Simulation summary

With HSEsol, we obtain for LuGa3O6 (space group Cm) a calculated direct band gap of 3.821 eV.

Calculations on Ag2BiPS4 (space group C2/m) with PBEsol yield a cell length a of 12.33 angstrom, a lattice parameter b of 3.776 angstrom, a c-axis lattice parameter of 6.645 angstrom, a D_calc of 6.374 g/cc, a ⟨dNN⟩ of 2.600 angstrom and an angle β between the conventional lattice vectors a and c of 100.4 °.

With PBE+D3(BJ), we obtain for In3GaTe2Se2 (space group P3m1) (uniaxial [1-100] strain of -2%) a harmonic average of the effective mass of holes over crystal directions of 0.117 m_e, an energy relative to the unstrained structure of 2.331 meV per atom and an applied uniaxial stress (σ > 0 for tension) of -1.108 GPa.

Calculations on Cd3Be3S5Se (space group P3m1) (uniaxial [0001] strain of +1%) with PBEsol yield a harmonic average of the effective mass of holes over crystal directions of 0.552 m_e, an energy relative to the unstrained structure of 0.729 meV per atom and an applied uniaxial stress (σ > 0 for tension) of 1.288 GPa.

With HSEsol, we obtain for a freestanding sheet of CoCl2 (+1% in-plane uniaxial strain perpendicular to the shortest lattice vector) a calculated energy band gap of 3.96 eV.

Calculations on TiNbAl2 (space group P3m1) with PBE yield a cell length a of 2.939 angstrom, a c-axis lattice parameter of 27.52 angstrom, a D_calc of 4.713 g/cc and a ⟨dNN⟩ of 2.832 angstrom.

With PBE, we obtain for inverse perovskite Sc3InN an average DOS within approximately ±0.2 eV of the Fermi level of 0.492 states/eV per atom, a ħω_p (directional average) of 2.870 eV and a direction-averaged ρλ of 20.27 10⁻¹⁶ Ω m².

Calculations on HfZrMoN3 (space group P3m1) with BLYP yield an average DOS within approximately ±0.4 eV of the Fermi level of 0.515 states/eV per atom.

Calculations on a freestanding sheet of C with SCC-DFTB+LJ (tight binding) (remark: without LO-TO splitting) yield a highest Γ-point phonon frequency of 1776 1/cm.

With PBEsol, we obtain for a freestanding sheet of GeSe (uniaxial strain εxx = +1.5%, x ∥ shortest lattice vector) an in-plane lateral strain of -1.039 %.

Calculations on paraelectric LiNbO3 (space group R-3c) (at 5 gigapascals) with PBE yield a cell length a of 5.168 angstrom, a c-axis lattice parameter of 13.64 angstrom, a D_calc of 4.668 g/cc, a ⟨dNN⟩ of 1.948 angstrom, a minimum first-shell distance around Nb of 1.984 angstrom and a longest center-to-vertex distance in the Nb coordination polyhedron of 1.984 angstrom. Measurements on LiNbO3 (R-3c) at ambient pressure find a = 5.138, c = 13.499 Å (diffraction). Measurements on LiNbO3 (R3c) at ambient pressure find a density of 4700 kg/m³ (single crystal, trigonal 3m).

Calculations on ordered Ta0.5Nb0.5N (space group Imm2) with PET-MAD-S 1.6 (machine-learned potential) yield a Hill shear modulus of 227.4 GPa, an E_Hill of 541.4 GPa, a Poisson's ratio (Hill) of 0.190, a polycrystalline P-wave velocity of 7.177 km s⁻¹, an aggregate shear-wave velocity VS of 4.438 km s⁻¹ and a θD from elastic constants of 658.1 K.